Calculated properties

* ThOSe (thorium oxyselenide) (P4/nmm, No. 129), (100) surface, 10.0 Å thick: DFT-PBEsol VBM depth below vacuum 4.24 eV
* rock-salt KCl (Fm-3m), (110) surface, 15.8 Å film: SevenNet-0 (machine-learned potential) γ_surf 0.28 J/m^2 [experiment: KCl (Fm-3m): surface energy 0.11 J/m² (298 K)]
* NbLuSe6 (Pm, No. 6): WC density of states within about 0.2 eV of the Fermi energy 0.251 states/eV per atom
* NaLaW2O8 (sodium lanthanum tungstate) (C2, No. 5), neutral W vacancy defect (Vac_W) (site 1 of 2), calculated in a cell of 24 atoms: DFT-r2SCAN theoretical largest energy gap near the Fermi level 1.295 eV, theoretical energy gap between occupied and unoccupied states 0.765 eV [experiment: undoped NaLaW2O8 (I41/a): optical gap 4.07 eV (powder, UV absorption spectroscopy)]
* GaZnPtBa (R3m, No. 160): DFT-PBEsol density of states within about 0.2 eV of the Fermi energy 0.505 states/eV per atom, average vF 5.303 10⁵ m/s
* Al2Sc5N7 (C2/m, No. 12): DFT-HSE06 theoretical largest energy gap near the Fermi level 1.432 eV, theoretical energy gap between occupied and unoccupied states 1.432 eV
* In8Mg4Sb3As (Cm, No. 8): WC heat of formation -0.09 eV atom⁻¹
* ZrHf2Se4Te2 (C2/m, No. 12), 2D slab, 2-layer slab: vdW-DF-cx (remark: doubtful) density of states within about 0.2 eV of the Fermi energy 0.140 states/eV per atom
* Au2Ta5Zr (P-4m2, No. 115): PET-MAD-S 1.6 (machine-learned potential) V/N 18.1 A^3/atom
* wurtzite gallium(III) nitride, (10-10) surface, 5.5 Å thick: vdW-DF2 E_vac − E_CBM 4.07 eV [experiment: electron affinity 4.06 eV ((10-10) face, scanning tunnelling spectroscopy in vacuum)]
* TiGeSi (Fdd2), (110) surface, 10.6 Å film: DFT (LDA) density of states within about 0.2 eV of the Fermi energy 0.507 states/eV per atom
* hexagonal sodium bismuthide (P63/mmc, No. 194): DFT-HSE06 theoretical band-gap energy 0.00 eV [experiment: Na3Bi (P63/mmc): band gap 0.36 eV (film, 1 layer, 5 K, scanning tunnelling spectroscopy)]
* ZnMgO2 (R-3m, No. 166), (10-10) surface, 4.4 Å thick: HSE06@PBE VBM depth below vacuum 5.60 eV
* alpha-cristobalite silicon dioxide (P41212, No. 92), (001) surface, 7.0 Å thick: DFT (LDA) VBM depth below vacuum 8.33 eV [experiment: SiO2 (amorphous): ionisation energy 9.4 eV]
* zinc-blende InP (F-43m): WC CBM effective mass 0.04 m_e [experiment: electron mass 0.077 m_e (conductivity)]
* Cd5S4Se (R3m, No. 160): PET-OMAD-S+D3(BJ) (machine-learned potential) V/N 24.6 A^3/atom